{"formula": "O3-NaScO2", "xc": "PBEsol", "remark": "without LO-TO splitting", "highest optical phonon frequency at Γ [cm⁻¹]": 528}
{"formula": "MgCu2-type BaPd2", "xc": "PBEsol", "remark": "without LO-TO splitting", "highest optical phonon frequency at Γ [cm⁻¹]": 201}
{"formula": "GaIn2P3", "sg": "I-4m2", "xc": "PBEsol", "remark": "without LO-TO splitting", "highest optical phonon frequency at Γ [cm⁻¹]": 341}
{"formula": "YTaSe4", "sg": "P2/c", "xc": "PBEsol", "remark": "without LO-TO splitting", "highest optical phonon frequency at Γ [cm⁻¹]": 264}
{"formula": "fluorite-type PtGa2", "xc": "r²SCAN", "remark": "without LO-TO splitting", "highest optical phonon frequency at Γ [cm⁻¹]": 167}
{"formula": "CoB", "sg": "Pm-3m", "xc": "RPBE", "remark": "without LO-TO splitting", "highest optical phonon frequency at Γ [cm⁻¹]": 334}
{"formula": "W2Mo", "sg": "P-3m1", "xc": "PBE", "remark": "without LO-TO splitting", "highest optical phonon frequency at Γ [cm⁻¹]": 224}
{"formula": "TiRuAgGa", "sg": "I-4m2", "xc": "PET-MAD-S 1.6 (machine-learned potential)", "remark": "without LO-TO splitting", "highest optical phonon frequency at Γ [cm⁻¹]": 268}
{"formula": "TiRhCuAl", "sg": "P4mm", "xc": "PBEsol", "remark": "without LO-TO splitting", "highest optical phonon frequency at Γ [cm⁻¹]": 327}
{"formula": "B1 LaP", "case": "at 8 GPa", "xc": "PBEsol", "remark": "without LO-TO splitting", "highest optical phonon frequency at Γ [cm⁻¹]": 203}
{"formula": "TiNi2Al", "sg": "Fm-3m", "xc": "r²SCAN", "remark": "without LO-TO splitting", "highest optical phonon frequency at Γ [cm⁻¹]": 331}
{"formula": "fluorite-type NiSi2", "xc": "PBE", "remark": "without LO-TO splitting", "highest optical phonon frequency at Γ [cm⁻¹]": 316}
{"formula": "InGa2AlAs4", "sg": "P-4m2", "xc": "PBEsol", "remark": "without LO-TO splitting", "highest optical phonon frequency at Γ [cm⁻¹]": 365}
{"formula": "marcasite FeS2", "sg": "Pnnm", "case": "-1.5% uniaxial strain along [001]", "xc": "PBEsol", "remark": "without LO-TO splitting", "highest optical phonon frequency at Γ [cm⁻¹]": 483, "measured": "unstrained FeS2 (Pnnm): highest zone-centre phonon 455 cm⁻¹ (Raman scattering)"}
{"formula": "hexagonal close-packed Zr", "case": "at 1.5 GPa", "xc": "PET-OMAD-S (machine-learned potential)", "remark": "without LO-TO splitting", "highest optical phonon frequency at Γ [cm⁻¹]": 168}
{"formula": "zinc-blende ZnS", "sg": "F-43m", "case": "+2.4% biaxial strain in the (001) plane", "xc": "Stillinger-Weber (force field)", "remark": "without LO-TO splitting", "highest optical phonon frequency at Γ [cm⁻¹]": 467, "measured": "unstrained ZnS (F-43m): highest zone-centre phonon 277 cm⁻¹ (Raman scattering at room temperature)"}